First-principles data

Formula, Symmetry, measured, Method, Result
ZnCr2Se4, Fd-3m, "ordered moment 3 μB (for Cr, 4.2 K)", B3LYP, spin moment of Cr 2.99 μB
PdCrO2, R-3m, "ordered moment 2.2 μB (delafossite, single crystal, for Cr, 2 K, single-crystal neutron diffraction)", HSEsol, spin moment of Cr 2.39 μB
Cr2AlC MAX phase, P63/mmc, -, r2SCAN+D4, spin moment of Cr 1.29 μB; spin moment of C 0.09 μB
zircon-type YCrO4, -, -, DFT-PBE, spin moment of Cr 0.74 μB
A15 Cr3Ir, -, -, HSE06+D3, spin moment of Cr 2.91 μB
orthorhombic CrAs, -, "ordered moment 1.7 μB (MnP type, for Cr, double helical order)", BEEF-vdW, spin moment of Cr 2.58 μB; spin moment of As 0.09 μB
CrSi, P213, -, revTPSS, spin moment of Cr 0.54 μB
spinel CdCr2Se4, Fd-3m, -, vdW-DF2, spin moment of Cr 2.92 μB
spinel CdCr2O4, Fd-3m, -, BLYP, spin moment of Cr 2.41 μB
marcasite CrSb2, -, "ordered moment 1.94 μB (marcasite/loellingite type, for Cr, 4 K, neutron diffraction)", BLYP, spin moment of Cr 2.72 μB
AlB2-type CrB2, -, "ordered moment 0.5 μB (hexagonal C32 (AlB2-type), single crystal, for Cr, neutron scattering)", HSE06+D3, spin moment of Cr 2.27 μB
Cr2O3, R-3c, "ordered moment 2.8 μB (for Cr, 4.2 K)", r2SCAN+D4, spin moment of Cr 2.34 μB